Calculated properties

DFT (PBEsol) predicts that Hf₂Ta in #164 has a density of states within about 0.2 eV of the Fermi energy of 1.256 states/eV per atom.
DFT (LDA) gives BaSr2Ti3O9 in P4/mmm (+1.5% uniaxial strain along [110]) a directionally averaged hole effective mass (harmonic mean) of 1.138 m0.
DFT (PBE) predicts that Ge has a crystallographic density Dx of 5.031 g/cm3, an average nearest-neighbour interatomic distance of 2.497 Å, an a of 5.767 Å and a minimum distance from Ge to any other atom of 2.497 Å. Experimentally, it has a density of 5.323 g/cm³ (cubic, 298 K) and a = 5.658 Å (diamond, table headed low temperature).
DFT (r2SCAN) gives Mo₃VS₈ in #25 (remark: doubtful: it includes the strain energy of another functional's geometry) a formation energy per atom of -0.98 eV per atom.
SevenNet-l3i5 (machine-learned potential) predicts that layered Cs₃Sb₂I₉ (+1.6% isotropic strain within the (0001) plane) has a volume of 51.6 Å^3/atom. In experiments on unstrained Cs3Sb2I9 (P-3m1), the volume is 46.04 Å³/atom (diffraction).
DFT (r2SCAN) predicts that Ba₂FeNbO₆ in #123 (P4/mmm-type order, 33% pairs of dissimilar atoms) (remark: not the ground state) has a net magnetic moment μ of 0.47 μ_B/atom.
DFT (PBE) predicts that GeSiO4 in I-4 (+2.25% biaxial strain in the (001) plane, other dimensions held) has an E_strained − E_unstrained of 2.015 meV atom⁻¹ and a mean in-plane normal stress in the tension-positive convention of 1.230 GPa.
DFT (LDA) predicts that HgZnSSe in P3m1 has a lowest Γ-point phonon frequency excluding acoustic modes (imaginary reported as negative) of 18.37 cm^-1.
GW (G0W0 from LDA) gives Al₃As₂Sb in #156 a calculated band-gap energy of 1.16 eV.
DFT (r2SCAN) predicts that Ge3Hf3N8 in P-6 (-1% biaxial strain in the (0001) plane) has an electron band mass of 0.33 m0.
DFT (PBE) predicts that Hf2Zr3O10 in R-3m (at 8 GPa) has a relative change in volume ΔV/V0 of -3.046 %.
DFT (PBE) gives B2 ZrRu in #221 a density of states within about 0.2 eV of the Fermi energy of 0.314 states/eV per atom and a Fermi velocity averaged over the Fermi surface of 6.581 10⁵ m/s.
HSE06@PBE gives ordered Cd₀.₅Zn₀.₅Se₀.₅Te₀.₅ in #156 (+1.6% uniaxial deformation along [112̄0]) a calculated Eg (direct) of 1.507 eV.
SevenNet-l3i5 (machine-learned potential) gives ordered Mg₀.₂₅Cd₀.₂₅Zn₀.₅O in #156 a second-order elastic constant C44 of 30.00 GPa, a Poisson's ratio (Voigt–Reuss–Hill average) of 0.363, a speed of sound (longitudinal, polycrystalline) of 5.594 km/s, a polycrystalline shear wave velocity of 2.595 km/s and a ΘD (elastic) of 365.8 K.
DFT (PBEsol) predicts that rock-salt VC in #225 (remark: without LO-TO splitting) has an ω_max(Γ) of 573 cm^-1.
PW91 gives LiMnSnO₄ in #26 (spin-restricted) (remark: doubtful: it includes the strain energy of another functional's geometry) a ΔE vs. FM start of 1153 meV per Mn atom.